Relaxed structures from a DFT study of interstitial Na in PbZrO3 (Pbam)

They can include metastable forms and reference structures, such as a clean host or a free molecule. Learned potentials proposed many of the starting structures, and made any amorphous part.

A periodic cell (1 Na, 48 O, 16 Pb and 16 Zr atoms, net moment 1 μB), relaxed in HSE06:
81
Lattice="-5.9157 0 8.2202 5.9157 0 8.2202 0 11.8259 0" pbc="T T T"
O 0.165 2.871 1.929
Zr 1.408 4.549 2.01
Zr -1.436 7.404 2.049
O -0.2 9.012 2.101
O -0.003 5.959 2.192
O 0.04 0.029 2.264
Pb -1.11 10.316 3.875
Pb 1.842 7.528 4.036
O -1.32 1.757 4.119
Pb 0.972 1.907 4.062
O 1.621 4.162 4.094
Pb -1.825 4.553 4.134
O -1.686 7.732 4.121
O 1.415 10.158 4.124
Na 2.913 11.787 4.149
O -2.95 5.901 5.799
O 2.998 5.865 5.811
O -0.012 5.956 6.019
O -2.951 0.007 6.078
O 0.078 0.091 6.124
Zr -1.572 1.454 6.183
O 0.188 2.887 6.248
Zr 1.416 4.558 6.188
Zr -1.427 7.422 6.158
Zr 1.444 10.301 6.202
Zr -4.344 10.396 6.166
O -0.17 8.994 6.34
O 2.966 11.808 6.349
O -2.812 3.072 6.418
O -3.145 8.734 6.377
O 2.775 8.723 6.351
O 3.074 3.019 6.485
Pb 1.329 1.433 7.793
Pb 4.587 10.589 7.927
O -1.226 1.358 8.21
Pb -1.808 4.28 8.199
Pb 4.148 4.291 8.184
O -4.145 4.772 8.211
O 1.708 4.787 8.229
O -1.791 7.132 8.215
O 4.142 7.141 8.232
Pb 1.77 7.524 8.232
Pb -4.157 7.59 8.168
O -4.671 10.349 8.197
O 4.676 1.252 8.277
O 1.207 10.435 8.26
Pb -4.77 1.579 8.386
Pb -1.192 10.431 8.367
O -2.81 3.086 10.011
O 3.131 3.123 9.97
O 2.699 8.644 10.127
O -3.194 8.675 10.13
Zr -1.46 1.496 10.248
Zr -1.423 7.325 10.227
O -0.23 9.005 10.195
Zr -4.418 10.379 10.184
O -2.885 11.755 10.183
Zr 4.264 1.458 10.299
O 0.142 2.88 10.328
Zr 1.427 4.461 10.259
Zr 1.571 10.38 10.266
O 3.171 11.571 10.263
O 0.058 0.022 10.446
O 0.024 5.931 10.424
O -2.927 5.876 10.635
O 2.97 5.893 10.702
Pb 1.353 1.613 12.096
O -1.696 1.681 12.339
O 1.687 4.07 12.348
Pb -1.851 4.442 12.26
Pb 1.831 7.383 12.308
O -1.65 7.672 12.317
Pb -0.945 9.943 12.338
O 1.364 10.106 12.328
O 0.011 5.902 14.232
Zr -1.391 1.547 14.344
Zr 1.417 4.467 14.379
Zr -1.419 7.323 14.414
O -0.16 8.928 14.371
O -0.093 11.717 14.396
O 0.086 2.938 14.772

A periodic cell (1 Na, 48 O, 16 Pb and 16 Zr atoms, charge +1), relaxed in DD-RSH-CAM with forces of up to 0.12 eV/Å left:
81
Lattice="-5.9157 0 8.2202 5.9157 0 8.2202 0 11.8259 0" pbc="T T T"
O -0.185 9.011 1.883
O 0.211 2.855 1.951
Zr 1.409 4.55 2.029
Zr -1.41 7.396 2.068
O -0.002 5.951 2.158
O -0.031 11.82 2.296
Na 2.955 0.01 4.108
O -1.331 1.805 4.109
Pb 0.935 1.9 4.106
O 1.63 4.164 4.108
Pb -1.898 4.477 4.101
Pb 1.881 7.51 4.116
O -1.666 7.705 4.109
O 1.409 10.17 4.109
Pb -1.037 10.411 4.112
O -2.955 5.917 5.835
O 2.96 5.918 5.826
O -0.029 11.82 5.921
O -2.957 0.004 6.022
O 0.005 5.955 6.059
Zr -1.409 7.394 6.15
O 2.958 0.007 6.25
Zr -1.573 1.438 6.154
Zr 4.415 1.474 6.234
Zr 1.41 4.548 6.187
Zr -4.351 10.404 6.154
Zr 1.498 10.371 6.234
O 0.209 2.856 6.268
O -0.188 9.013 6.329
O -2.777 3.082 6.378
O 3.157 3.097 6.362
O 2.746 8.738 6.354
O -3.154 8.75 6.367
Pb 1.162 1.624 8.123
Pb 4.75 10.218 8.137
O -1.18 1.333 8.176
Pb -1.837 4.286 8.186
Pb 4.079 4.283 8.249
O -4.166 4.646 8.217
O 1.75 4.646 8.219
O -1.755 7.205 8.217
O 4.16 7.204 8.22
Pb -4.086 7.558 8.189
O -4.739 10.505 8.175
O 4.735 1.334 8.262
Pb -4.754 1.626 8.311
Pb 1.83 7.555 8.251
Pb -1.166 10.219 8.306
O 1.176 10.504 8.261
O 0.177 2.835 10.101
O -2.756 3.101 10.076
O 3.144 3.088 10.064
O -3.165 8.743 10.079
O 2.765 8.755 10.066
O -2.96 0.009 10.187
Zr -1.501 1.474 10.203
Zr -1.414 7.297 10.25
O -0.218 8.992 10.17
Zr -4.418 10.371 10.205
Zr 4.343 1.437 10.283
Zr 1.403 4.448 10.287
Zr 1.565 10.403 10.283
O 2.955 0.007 10.415
O -0.004 5.894 10.376
O 0.028 0.027 10.52
O -2.959 5.921 10.61
O 2.957 5.92 10.602
Pb 1.03 1.426 12.326
O -1.415 1.675 12.329
O 1.661 4.139 12.328
Pb -1.886 4.338 12.323
Pb 1.891 7.376 12.335
O -1.633 7.68 12.329
Pb -0.947 9.946 12.33
O 1.322 10.035 12.328
O 0.03 0.028 14.135
O 0.001 5.898 14.281
Zr 1.405 4.447 14.369
Zr -1.412 7.295 14.408
O -0.22 8.993 14.486
O 0.175 2.837 14.558

A periodic cell (1 Na, 48 O, 16 Pb and 16 Zr atoms, net moment 1 μB), relaxed in DD-RSH-CAM:
81
Lattice="-5.9157 0 8.2202 5.9157 0 8.2202 0 11.8259 0" pbc="T T T"
O -0.156 8.96 1.832
O -0.022 5.873 2.136
Zr -1.392 7.354 2.052
Zr 1.509 10.34 2.116
O 0.177 2.829 2.192
O -0.07 11.789 2.348
Pb -1.799 4.33 3.842
Pb 1.177 1.656 3.948
O -1.48 1.735 4.108
O 1.703 4.139 4.108
O -1.622 7.649 4.083
O 1.265 10.033 4.136
Pb 1.901 7.463 4.152
Pb -1.119 10.344 4.264
O -2.985 5.968 5.843
O 2.96 5.902 5.913
O -0.077 11.748 5.899
O -2.99 0.007 6.047
O 2.909 0.017 6.121
Zr 4.348 1.389 6.142
Zr -1.501 1.472 6.104
O 0.005 5.893 6.071
Zr -1.409 7.301 6.122
Zr -4.429 4.533 6.162
Zr 1.396 4.464 6.157
O -3.154 8.745 6.185
Zr 1.556 10.39 6.161
O 0.196 2.788 6.256
O 3.2 3.134 6.252
O 2.765 8.736 6.311
O -0.184 8.949 6.307
O -2.82 3.059 6.434
Na -3.051 0.101 8.218
O -1.225 1.356 8.218
Pb 1.099 1.649 8.234
O 4.606 1.575 8.218
Pb -4.963 2.098 8.223
Pb -1.789 4.224 8.223
Pb 4.11 4.223 8.228
O 1.682 4.419 8.217
O -3.988 4.95 8.217
O -1.728 7.349 8.215
O 4.176 7.278 8.216
Pb -4.071 7.506 8.232
Pb 1.873 7.565 8.232
Pb -1.043 9.918 8.221
Pb 4.86 10.148 8.226
O -4.63 10.426 8.214
O 1.211 10.402 8.214
O -2.82 3.06 9.997
O 2.779 8.747 10.11
O -0.169 8.94 10.107
O 0.198 2.787 10.174
O 3.203 3.133 10.18
O -3.142 8.754 10.219
O 2.897 0.022 10.302
Zr 4.348 1.378 10.296
Zr -1.506 1.467 10.334
Zr -4.43 4.534 10.278
Zr 1.391 4.478 10.281
Zr -1.417 7.311 10.323
Zr 1.552 10.385 10.275
O -2.997 0.012 10.389
O -0.011 5.888 10.356
O 2.957 5.899 10.493
O -0.08 11.747 10.527
O -2.988 5.97 10.589
Pb -1.115 10.359 12.204
O -1.475 1.731 12.326
O 1.703 4.143 12.325
Pb 1.9 7.48 12.343
O 1.263 10.036 12.298
O -1.62 7.657 12.354
Pb 1.178 1.662 12.486
Pb -1.799 4.338 12.588
O -0.067 11.793 14.072
O 0.176 2.834 14.245
O -0.016 5.88 14.292
Zr 1.509 10.348 14.326
Zr -1.388 7.358 14.39
O -0.163 8.97 14.591

A periodic cell (1 Na, 48 O, 16 Pb and 16 Zr atoms, charge -1), relaxed in DD-RSH-CAM:
81
Lattice="-5.9157 0 8.2202 5.9157 0 8.2202 0 11.8259 0" pbc="T T T"
O -0.157 8.942 1.839
O -0.02 5.865 2.075
Zr -1.402 7.348 2.051
Zr 1.508 10.337 2.119
O 0.161 2.795 2.275
O -0.125 11.735 2.343
Pb -1.831 4.307 3.904
Pb 1.256 1.735 4.018
O -1.61 1.718 4.122
O 1.713 4.125 4.072
Pb 1.903 7.407 4.065
O -1.613 7.637 4.078
O 1.266 10.05 4.141
Pb -1.107 10.343 4.245
O -2.989 5.967 5.811
O 2.934 5.914 5.892
O -0.091 11.744 5.888
Zr -1.498 1.445 6.109
Zr 4.368 1.401 6.126
O -0.007 5.868 6.063
Zr -1.395 7.295 6.119
O -2.978 11.805 6.064
O 2.892 0.04 6.161
O 0.213 2.755 6.16
O 3.19 3.148 6.218
Zr 1.421 4.46 6.17
O -3.152 8.733 6.16
Zr 1.56 10.392 6.162
Zr -4.446 4.505 6.253
O -0.18 8.944 6.316
O 2.787 8.766 6.366
O -2.812 3.074 6.471
Na -3.101 0.145 8.217
O -1.201 1.368 8.218
Pb 1.133 1.678 8.248
O 4.559 1.697 8.218
Pb -4.965 2.179 8.22
Pb -1.715 4.239 8.221
Pb 4.257 4.183 8.229
O 1.536 4.337 8.218
O -3.809 5.128 8.22
O 4.174 7.267 8.216
O -1.713 7.372 8.215
Pb -4.076 7.499 8.223
Pb 1.881 7.58 8.23
Pb -1.052 9.928 8.221
Pb 4.874 10.157 8.231
O -4.628 10.411 8.214
O 1.185 10.43 8.214
O -2.811 3.074 9.961
O 2.799 8.776 10.058
O -0.165 8.933 10.1
O 3.195 3.151 10.212
Zr -4.447 4.503 10.185
O 2.876 0.05 10.259
Zr -1.508 1.44 10.33
Zr 4.37 1.389 10.312
O 0.219 2.75 10.264
Zr 1.418 4.476 10.271
Zr -1.404 7.306 10.322
O -3.143 8.736 10.252
Zr 1.555 10.389 10.273
O -0.025 5.861 10.365
O -2.985 11.807 10.37
O 2.93 5.917 10.515
O -0.091 11.746 10.535
O -2.993 5.967 10.63
Pb -1.102 10.36 12.227
O -1.606 1.715 12.312
O 1.265 10.052 12.29
Pb 1.253 1.735 12.426
O 1.711 4.13 12.36
Pb 1.9 7.425 12.415
O -1.612 7.646 12.357
Pb -1.832 4.323 12.527
O -0.118 11.745 14.072
O 0.158 2.8 14.164
Zr 1.508 10.346 14.322
O -0.012 5.875 14.356
Zr -1.4 7.354 14.39
O -0.165 8.954 14.58

A periodic cell (1 Na, 48 O, 16 Pb and 16 Zr atoms, net moment 1 μB), relaxed in DD-RSH-CAM:
81
Lattice="-5.9157 0 8.2202 5.9157 0 8.2202 0 11.8259 0" pbc="T T T"
O 0.04 0.086 1.891
O 0.219 2.886 2.034
Zr 1.419 4.556 2.001
Zr -1.435 7.358 2.042
O 0.055 6 2.173
O -0.155 8.972 2.213
Pb 1.817 7.508 3.853
O -1.205 1.612 4.122
Pb 1.038 1.983 4.063
O 1.63 4.213 4.108
O -1.698 7.705 4.12
Pb -1.136 10.03 4.069
O 1.332 10.337 4.128
Pb -1.883 4.44 4.204
Na 2.936 11.798 4.151
O -2.948 5.924 5.803
O 2.961 5.924 6.019
O -2.956 0.006 6.139
O -0.052 5.907 6.072
O -0.197 9.001 6.075
Zr -1.551 1.42 6.167
O 0.222 2.842 6.181
O -2.743 3.12 6.185
Zr 1.442 4.586 6.178
Zr -1.416 7.362 6.181
O -3.197 8.716 6.215
Zr 1.445 10.323 6.201
Zr -4.351 10.427 6.154
O 3.036 2.975 6.438
O 2.831 8.826 6.378
O 2.946 11.819 6.364
O 0.027 0.047 6.452
Pb 1.422 1.567 7.767
Pb 4.573 10.372 7.828
Pb -4.148 7.737 8.148
O -1.42 1.721 8.211
Pb -1.771 4.103 8.161
Pb 4.124 4.1 8.205
O -4.139 4.529 8.214
O 1.637 4.53 8.229
O 4.229 7.335 8.238
O -1.741 7.371 8.212
Pb 1.861 7.648 8.22
O -4.561 10.113 8.197
O 4.615 1.654 8.279
O 1.206 10.083 8.256
Pb -1.127 10.415 8.426
Pb -4.869 1.519 8.469
O 3.148 3.133 10.105
O 2.998 11.728 10.143
O -0.054 11.75 10.116
Zr -1.436 1.46 10.237
O -2.704 3.195 10.211
Zr 1.437 4.473 10.246
Zr -1.408 7.298 10.223
O 2.762 8.715 10.174
Zr -4.468 10.41 10.204
O -2.946 11.809 10.185
Zr 4.26 1.423 10.327
O -3.194 8.703 10.255
O -0.215 8.956 10.305
Zr 1.582 10.366 10.271
O 0.169 2.833 10.427
O -0.071 5.83 10.389
O -2.97 5.949 10.612
O 2.939 5.926 10.612
Pb -1.782 4.283 12.058
Pb 1.406 1.722 12.179
O -1.643 1.639 12.332
O -1.635 7.636 12.336
Pb -0.996 9.856 12.301
O 1.294 10.232 12.324
O 1.666 4.123 12.352
Pb 1.87 7.39 12.393
Zr -1.379 1.542 14.346
O 0.09 5.993 14.305
Zr 1.397 4.48 14.407
Zr -1.432 7.269 14.396
O -0.225 9.006 14.373
O 0.06 2.977 14.556
O -0.073 11.761 14.646

A periodic cell (48 O, 16 Pb and 16 Zr atoms), relaxed in DD-RSH-CAM with forces of up to 0.15 eV/Å left:
80
Lattice="-5.9157 0 8.2202 5.9157 0 8.2202 0 11.8259 0" pbc="T T T"
O 0.034 0.041 1.776
Zr 1.394 4.492 2.016
Zr -1.431 7.339 2.027
O 0.235 2.823 2.073
O 0.036 5.951 2.149
O -0.183 8.976 2.17
Pb 1.837 7.459 3.899
O -1.223 1.51 4.11
Pb 1.154 1.827 4.082
O 1.647 4.169 4.102
O -1.671 7.664 4.117
Pb -1.146 9.987 4.066
O 1.268 10.36 4.105
Pb -1.88 4.416 4.152
O -2.961 5.916 5.83
O 2.953 5.919 5.96
Zr -1.559 1.415 6.13
Zr 4.373 1.442 6.14
O -0.041 5.88 6.096
O -0.199 9.001 6.116
Zr -4.365 10.408 6.131
Zr 1.536 10.38 6.135
O -2.963 0.002 6.205
O 0.244 2.802 6.158
O -2.719 3.107 6.191
Zr 1.447 4.537 6.156
Zr -1.4 7.342 6.182
O -3.198 8.719 6.188
O 2.945 0.009 6.314
O 3.115 3.033 6.289
O 2.791 8.792 6.282
O 0.015 0.028 6.492
Pb 1.144 1.542 7.968
Pb 4.775 10.28 8
O 4.64 1.742 8.233
O -1.314 1.76 8.21
Pb -1.791 4.077 8.173
Pb 4.07 4.089 8.208
O -4.191 4.421 8.215
O 1.683 4.435 8.224
O -1.733 7.41 8.217
O 4.223 7.401 8.222
Pb -4.126 7.744 8.173
Pb 1.833 7.743 8.212
O -4.609 10.067 8.21
O 1.272 10.089 8.232
Pb -4.847 1.49 8.285
Pb -1.071 10.331 8.266
O -0.035 11.783 10.005
O -2.962 0.004 10.166
O 3.159 3.088 10.215
Zr -1.394 7.341 10.237
O 2.756 8.744 10.223
Zr -1.507 1.395 10.27
Zr 4.352 1.42 10.294
O -2.718 3.121 10.271
Zr 1.423 4.476 10.251
O -3.201 8.705 10.264
O -0.23 8.998 10.297
Zr -4.401 10.43 10.266
Zr 1.558 10.412 10.29
O 2.965 11.817 10.25
O 0.159 2.868 10.412
O -0.041 5.873 10.385
O -2.959 5.912 10.609
O 2.955 5.917 10.591
Pb -1.825 4.37 12.102
O -1.27 1.444 12.331
Pb 1.138 1.839 12.319
O 1.68 4.169 12.339
O -1.658 7.66 12.323
Pb -1.147 10.009 12.305
O 1.219 10.32 12.327
Pb 1.877 7.397 12.369
O 0.192 2.836 14.314
O 0.04 5.95 14.307
Zr 1.399 4.489 14.406
Zr -1.448 7.295 14.377
O -0.245 9.024 14.37
O -0.021 11.795 14.709

A periodic cell (1 Na, 48 O, 16 Pb and 16 Zr atoms, atomic moments summing to 0.6 μB), relaxed in r2SCAN:
81
Lattice="-5.9157 0 8.2202 5.9157 0 8.2202 0 11.8259 0" pbc="T T T"
O 0.145 2.878 1.828
O -0.183 9.026 2.014
Zr 1.414 4.518 2.104
Zr -1.432 7.397 2.064
Zr 1.459 10.343 2.111
O -0.051 5.904 2.249
O 0.062 0.039 2.436
Pb 1.191 1.46 4.026
O -1.274 1.852 4.084
O 1.594 4.079 4.132
Pb -1.814 4.456 4.081
O -1.761 7.756 4.128
O 1.78 10.03 4.102
Pb -1.427 10.256 4.234
Pb 1.736 7.449 4.291
O 0.131 0.077 5.821
O -2.962 5.904 5.777
O 2.986 5.873 5.832
O 0.007 5.949 6.025
O -0.171 9.033 5.984
O -2.881 11.793 6.031
Zr -1.493 1.498 6.112
Zr 1.546 10.395 6.126
O 3.099 11.725 6.143
Zr 4.387 1.472 6.16
Zr 1.415 4.458 6.168
Zr -1.478 7.338 6.18
O -2.799 3.076 6.29
O 0.155 2.873 6.442
O 3.083 3.027 6.445
O 2.712 8.644 6.364
O -3.107 8.76 6.526
O 4.774 1.136 8.225
O -1.26 1.332 8.224
Pb 1.147 1.572 8.205
Pb -4.793 1.896 8.209
Pb -1.765 4.301 8.214
Pb 4.123 4.407 8.207
O -4.203 4.567 8.226
O 1.756 4.765 8.224
O -1.936 6.805 8.226
O 4.214 7.138 8.224
Pb -4.187 7.523 8.225
Pb 1.744 7.504 8.227
Pb -0.985 9.727 8.217
O 1.29 10.346 8.22
Pb 4.686 10.431 8.213
O -4.752 10.574 8.222
Na -2.867 11.694 8.223
O -3.085 8.78 9.909
O 0.186 2.843 10.017
O 3.122 3.065 10.026
O 2.737 8.669 10.08
O -2.764 3.109 10.173
Zr -1.492 1.494 10.326
Zr 4.385 1.467 10.28
Zr 1.411 4.457 10.271
Zr -1.484 7.336 10.269
Zr 1.542 10.389 10.315
O 3.054 11.763 10.315
O -2.912 0 10.411
O -0.033 5.91 10.429
O -0.158 9.006 10.439
O 0.105 0.056 10.636
O 2.956 5.896 10.625
O -2.99 5.924 10.675
Pb 1.744 7.447 12.18
Pb -1.422 10.246 12.219
O 1.587 4.079 12.313
Pb -1.811 4.449 12.308
O -1.758 7.758 12.322
O 1.758 10.03 12.344
Pb 1.192 1.452 12.375
O -1.275 1.854 12.361
O 0.09 0.071 14.023
O -0.003 5.951 14.206
Zr 1.421 4.516 14.335
Zr 1.458 10.35 14.334
Zr -1.43 7.39 14.383
O -0.219 9.062 14.436
O 0.104 2.918 14.646
